Task: estimate the r2SCANh result for Al$_{5}$PAs$_{2}$Sb$_{2}$ [No. 44].
Answer: calculated smallest direct gap 1.779 eV

Q: What does GAM give for Bi$_{2}$O$_{2}$Se [No. 139] (ε_[100] = +0.5%, uniaxial)?
A: The calculated smallest direct gap is 0.974 eV.

Q: What does HSE06 give for K2Li2ThO4 [C2/m] (-2.25% biaxial strain in the (001) plane)?
A: The calculated smallest direct gap is 4.895 eV.

Q: What does HSE06 give for ramsdellite TiO2 [Pnma]?
A: The calculated smallest direct gap is 4.270 eV.
Experimentally, TiO2 (anatase, I41/amd) has a smallest direct gap of 3.98 eV (experiment quoted from earlier work).